Calculated properties

GGA-PBE gives TaNbP2 (space group Imm2) (+2.4% biaxial strain in the (010) plane) a cell length a of 3.413 angstrom, a unit cell dimension b of 3.282 angstrom, a lattice constant c of 11.70 angstrom, a density ρ of 8.511 g/cm3, a mean nearest-neighbor separation of 2.557 angstrom and a minimum first-shell distance around Ta of 2.552 angstrom.
GGA-PBE predicts that orthorhombic VWN2 (space group Imm2) (uniaxial [001] strain of +0.8%) has a cell length a of 2.824 angstrom, a unit cell dimension b of 5.515 angstrom, a lattice constant c of 4.919 angstrom, a density ρ of 11.39 g/cm3, a mean nearest-neighbor separation of 2.132 angstrom and a minimum first-shell distance around V of 2.131 angstrom.
r²SCAN predicts that tetragonal AgCu2Ga (space group P4/mmm) has a cell length a of 2.957 angstrom, a lattice constant c of 6.289 angstrom, a density ρ of 9.203 g/cm3, a mean nearest-neighbor separation of 2.573 angstrom, a minimum first-shell distance around Ga of 2.528 angstrom and a longest Ga bond length in the first coordination shell of 2.528 angstrom.
GGA-PBE gives CuAu-ordered CuInTe2 a cell length a of 4.469 angstrom, a lattice constant c of 6.282 angstrom, a density ρ of 5.739 g/cm3 and a mean nearest-neighbor separation of 2.676 angstrom. As measured, CuInTe2 (chalcopyrite, I-42d) has a density of 6.1 g/cm³.
GGA-PBEsol predicts that tetragonal ordered Hf0.75Zr0.25O2 (space group I-42m) has a cell length a of 5.036 angstrom, a lattice constant c of 10.29 angstrom, a density ρ of 9.610 g/cm3, a mean nearest-neighbor separation of 2.059 angstrom, a minimum first-shell distance around Hf of 2.054 angstrom and a longest Hf bond length in the first coordination shell of 2.059 angstrom.
GGA-PBEsol predicts that BaCuHfO4 (space group I4mm) (at 8 GPa) has a cell length a of 3.730 angstrom, a lattice constant c of 12.60 angstrom, a density ρ of 8.399 g/cm3, a mean nearest-neighbor separation of 2.052 angstrom and an average nearest-neighbor distance at the 4-coordinate Hf site of 2.079 angstrom.
GGA-PBEsol predicts that orthorhombic PbF2 has a cell length a of 6.392 angstrom, a unit cell dimension b of 3.857 angstrom, a lattice constant c of 7.644 angstrom, a density ρ of 8.640 g/cm3, a mean nearest-neighbor separation of 2.432 angstrom and a minimum first-shell distance around F of 2.424 angstrom. Experimentally, it has a = 6.44, b = 3.899, c = 7.651 Å (diffraction, on the paper's own axes) and a density of 8.37 g/cm³ (α, PbCl2 type, X-ray).
rev-vdW-DF2 predicts that orthorhombic ordered Sn0.5Ge0.5Se (space group Pmc21) (uniaxial [100] strain of +1%) has a cell length a of 4.071 angstrom, a unit cell dimension b of 4.411 angstrom, a lattice constant c of 11.30 angstrom, a density ρ of 5.716 g/cm3, a mean nearest-neighbor separation of 2.641 angstrom and a minimum first-shell distance around Sn of 2.813 angstrom.
GGA-PBE gives orthorhombic KAuO2 (space group Cmcm) (uniaxial [001] strain of -2%) a cell length a of 4.537 angstrom, a unit cell dimension b of 12.11 angstrom, a lattice constant c of 5.950 angstrom, a density ρ of 5.449 g/cm3, a mean nearest-neighbor separation of 2.192 angstrom and a minimum first-shell distance around K of 2.711 angstrom. As measured, unstrained KAuO2 (Pmmm) has a density of 7.06 g/cm³ (X-ray powder diffraction).
GGA-PBEsol gives CoSb2 (space group Pnnm) (-2% biaxial strain in the (010) plane) a cell length a of 5.435 angstrom, a unit cell dimension b of 6.384 angstrom, a lattice constant c of 3.279 angstrom, a density ρ of 8.828 g/cm3, a mean nearest-neighbor separation of 2.495 angstrom and a minimum first-shell distance around Co of 2.495 angstrom. In experiments on unstrained CoSb2 (P21/c), the density is 8.34 g/cm³ (300 K).
PBE+U gives orthorhombic Gd3Zn4Ge4 (space group Immm) a cell length a of 4.334 angstrom, a unit cell dimension b of 6.921 angstrom and a lattice constant c of 14.60 angstrom.
GGA-PBE gives Sc3Co4Ge4 (space group Immm) a cell length a of 3.869 angstrom, a unit cell dimension b of 6.661 angstrom and a lattice constant c of 12.84 angstrom.
GGA-PBEsol predicts that Cr2AlNbSe6 (space group R3) (+1.5% biaxial strain in the (0001) plane) has a cell length a of 6.451 angstrom, a lattice constant c of 16.54 angstrom, a density ρ of 5.829 g/cm3, a mean nearest-neighbor separation of 2.507 angstrom, a minimum first-shell distance around Se of 2.488 angstrom and a longest Se bond length in the first coordination shell of 2.645 angstrom.
GGA-PBEsol gives monoclinic CdMnTe2 (space group Cm) (uniaxial [010] strain of -0.75%) a cell length a of 7.701 angstrom, a unit cell dimension b of 4.467 angstrom, a lattice constant c of 7.743 angstrom, a density ρ of 5.592 g/cm3, a mean nearest-neighbor separation of 2.696 angstrom and a minimum first-shell distance around Cd of 2.779 angstrom.
GGA-PBEsol gives a sheet of HfTaSe2Te2 (+1% uniaxial strain along a shortest lattice vector) a cell length a of 3.688 angstrom, a unit cell dimension b of 6.325 angstrom, a mean nearest-neighbor separation of 2.670 angstrom, a thickness between the outermost atoms of 3.431 angstrom, a minimum first-shell distance around Se of 2.597 angstrom and a longest Se bond length in the first coordination shell of 2.630 angstrom.
PBE+D3(BJ) predicts that gamma-InSe (space group R3m) has a cell length a of 4.039 angstrom, a lattice constant c of 24.90 angstrom, a density ρ of 5.487 g/cm3, a mean nearest-neighbor separation of 2.662 angstrom and a shortest In–X distance (X any atom) of 2.662 angstrom. In the lab, InSe (R3m) shows a = 4, c = 24.946 Å (γ-3R, single crystal) and a density of 5.59 g/cm³ (rhombohedral).
GGA-PBEsol gives tetragonal Ta2Ga3 (space group P4/m) a cell length a of 6.309 angstrom, a lattice constant c of 3.982 angstrom, a density ρ of 11.96 g/cm3 and a mean nearest-neighbor separation of 2.631 angstrom.
GGA-PBE gives tetragonal KLaRu2O6 (space group P4/mmm) a cell length a of 4.002 angstrom, a lattice constant c of 7.716 angstrom, a density ρ of 6.399 g/cm3 and a mean nearest-neighbor separation of 2.115 angstrom.
GGA-PBE gives monoclinic ordered Ge0.5Si2.5N4 (space group Pm) (biaxially strained by +1.5% in the (001) plane) a cell length a of 7.838 angstrom, a unit cell dimension b of 3.001 angstrom, a lattice constant c of 7.712 angstrom, a density ρ of 3.451 g/cm3, a mean nearest-neighbor separation of 1.757 angstrom and a minimum first-shell distance around N of 1.727 angstrom.
PBE+D3(BJ) gives WS3 (space group P4/nmm) a cell length a of 6.311 angstrom, a lattice constant c of 5.704 angstrom, a density ρ of 4.094 g/cm3, a mean nearest-neighbor separation of 2.217 angstrom, a minimum first-shell distance around W of 2.124 angstrom and a longest W bond length in the first coordination shell of 2.310 angstrom.
GGA-PBE gives tetragonal FeGa2Te4 (space group P-42m) a cell length a of 5.975 angstrom, a lattice constant c of 6.095 angstrom, a density ρ of 5.386 g/cm3, a mean nearest-neighbor separation of 2.623 angstrom, a minimum first-shell distance around Te of 2.598 angstrom and a longest Te bond length in the first coordination shell of 2.685 angstrom.
GGA-PBEsol predicts that trigonal CoNiSe2 (space group P-3m1) (biaxially strained by +1% in the (0001) plane) has a cell length a of 3.649 angstrom, a lattice constant c of 5.037 angstrom, a density ρ of 7.879 g/cm3, a mean nearest-neighbor separation of 2.439 angstrom, a minimum first-shell distance around Co of 2.422 angstrom and a longest Co bond length in the first coordination shell of 2.519 angstrom.
GGA-PBE gives cubic CsPbBr3 (space group Pm-3m) (-2% biaxial strain in the (111) plane) a cell length a of 5.980 angstrom, a density ρ of 4.508 g/cm3, a mean nearest-neighbor separation of 3.225 angstrom, a minimum first-shell distance around Pb of 2.990 angstrom, a longest Pb bond length in the first coordination shell of 2.990 angstrom and a strain perpendicular to the (111) plane of 2.663 %. Measurements on unstrained CsPbBr3 (cubic perovskite, Pm-3m) find a = 5.874 Å. Measurements on unstrained CsPbBr3 (orthorhombic, Pnma) find a density of 4.87 g/cm³ (300 K).
GGA-PBE gives rhombohedral FeCrO3 (space group R32) a cell length a of 5.011 angstrom, a lattice constant c of 13.68 angstrom, a density ρ of 5.219 g/cm3 and a mean nearest-neighbor separation of 1.950 angstrom. When FeCrO3 (R-3c) is measured, the density is 5 g/cm³.